Simulation summary

According to DFT-LDA, hexagonal tungsten mononitride (P6̄m2) (+2.4% strain applied along the [11̄00] axis) has an average volume per atom of 10.0 Å³/atom. Experiment gives unstrained WN (P-6m2) a volume of 10.23 Å³/atom (diffraction). At the PET-OMAD-S (machine-learned potential) level, S₅SeSn₄Te₂ (Cm) (+1.5% (010) biaxial strain) shows an average volume per atom of 25.9 Å³/atom. According to GGA-PBE, L12 Pd3Fe (Pm-3m) (+2.4% biaxial strain in the (001) plane) has an average volume per atom of 14.9 Å³/atom. According to vdW-DF, ordered CdS₀.₅Se₀.₅ (R3m) has an average volume per atom of 29.8 Å³/atom. At the GGA-PBE level, rock-salt lead(II) selenide shows an average volume per atom of 30.3 Å³/atom. As measured, it has a volume of 28.67 Å³/atom (298 K, diffraction). At the MACE-MPA-0 (machine-learned potential) level, Al₅O₈Zn (F4̄3m) shows an average volume per atom of 9.5 Å³/atom. According to SevenNet-0 (machine-learned potential), TaW₂ (Fmmm) (+0.75% (001) biaxial strain) has an average volume per atom of 16.9 Å³/atom. At the GGA-PBE level, SnSiGe2 (R3m) (+2% biaxial strain in the (0001) plane) shows an average volume per atom of 26.7 Å³/atom. At the GGA-PBEsol level, Ge₂O₆SnZr (R3m) (+2% (101̄0) biaxial strain) shows an average volume per atom of 14.2 Å³/atom. According to Stillinger-Weber (force field), zinc-blende mercuric telluride has an average volume per atom of 33.7 Å³/atom. Experimentally, it has a volume of 34.01 Å³/atom (diffraction). According to GGA-PBE, Ba3Zr2TiO9 (P-3m1) has an average volume per atom of 14.4 Å³/atom. According to PET-OMAD-S (machine-learned potential), CdPbSSe (R3m) (+1.5% (112̄0) biaxial strain) has an average volume per atom of 24.2 Å³/atom. According to GGA-PBEsol, NbO₄Ti (I4̄m2) has an average volume per atom of 12.1 Å³/atom. According to EAM (force field), CuAl2-type NiZr₂ (+3% (100) biaxial strain) has an average volume per atom of 18.1 Å³/atom. Measurements on unstrained NiZr2 (I4/mcm) find a volume of 18.32 Å³/atom (diffraction). According to GGA-PBEsol, CuScZr₂ (Pmm2) (at 6 GPa) has an average volume per atom of 18.1 Å³/atom. According to DFT-LDA, Hg2OI (C2/c) (-0.8% uniaxial strain along [100]) has an average volume per atom of 24.3 Å³/atom. In the lab, unstrained Hg2OI (C2/c) shows a volume of 25.21 Å³/atom (diffraction).